Q: What does DFT-PBEsol give for orthorhombic Ag<sub>2</sub>CuSn (Pmm2, No. 25)?
A: The heat of formation is 0.02 eV atom⁻¹.

Q: What does rSCAN give for the orthorhombic AlGa<sub>2</sub>P<sub>3</sub>(100) surface (Cmc2<sub>1</sub>, No. 36) (thickness t = 11.6 Å) (remark: doubtful: it includes the strain energy of another functional's geometry)?
A: The surface energy σ is 0.78 J m-2.

Q: What does revTPSS give for a zinc-for-platinum substitution (ZnPt) (site 2 of 2) in monoclinic Pt<sub>2</sub>GeSi (P2<sub>1</sub>/m, No. 11) (doped with 25% zinc)?
A: The N(E) within ~0.4 eV of E<sub>F</sub> is 0.280 states/eV per atom.

Q: What does DFT (LDA) give for the (001) surface of tetragonal LaC2 (I4/mmm) (19.6 Å film)?
A: The surface energy σ is 1.05 J m-2.

Experimentally, CaCr2O4 (Pnma) has an ordered moment of 2.88 μB (for Cr, 1.5 K, neutron powder diffraction).
Task: estimate the DFT-PBEsol result for tetragonal CaCr<sub>2</sub>O<sub>4</sub> (I4<sub>1</sub>/amd, No. 141).
Answer: maximum spin magnetic moment on a single atom 2.842 μ_B

Task: estimate the DFT (r2SCAN) result for a neutral missing zinc atom (VZn) in monoclinic CaZnF<sub>4</sub> (C2/c, No. 15) (24-atom supercell).
Answer: mean radial shift ⟨Δr⟩ of the defect's first neighbours (negative if inward) 0.447 Å and maximum change in position of a host atom 0.833 Å

Q: What does DFT-PBEsol give for the rhombohedral CoAl(10-10) surface (R-3m, No. 166) (thickness t = 3.9 Å)?
A: The surface energy σ is 1.95 J m-2.

Q: What does DFT-PBEsol give for the trigonal PtCu<sub>2</sub>(11-20) surface (P-3m1, No. 164) (thickness t = 6.7 Å)?
A: The work function φ is 4.75 eV.

Q: What does DFT-PBEsol give for a neutral Te vacancy (site 1 of 5) in a sheet of Ge2Sb4Se3Te5 (28-atom cell) (remark: doubtful)?
A: The ionisation energy is 5.51 eV.

Q: What does DFT-PBE give for monoclinic IrRu (C2/m, No. 12) (remark: doubtful: it includes the strain energy of another functional's geometry)?
A: The ΔH<sub>mix</sub> from the P63/mmc end members Ru and Ir is -82.41 meV atom⁻¹.

Q: What does r2SCAN+SOC give for rhombohedral Mg<sub>2</sub>Zn<sub>2</sub>TeSe<sub>3</sub> (R3m, No. 160) (remark: doubtful: it includes the strain energy of another functional's geometry)?
A: The excess enthalpy over a mechanical mixture of R3m MgZnSe<sub>2</sub> and R3m MgZnTe<sub>2</sub> is 46.48 meV atom⁻¹.

Task: estimate the DFT-PBE result for the tetragonal SnSi<sub>2</sub>Ge<sub>3</sub>(100) surface (I-4m2, No. 119) (slab thickness 6.1 Å, H-passivated) (remark: doubtful: it includes the strain energy of another functional's geometry).
Answer: excess energy per unit surface area vs. the bulk and free H<sub>2</sub> molecules 0.271 J m-2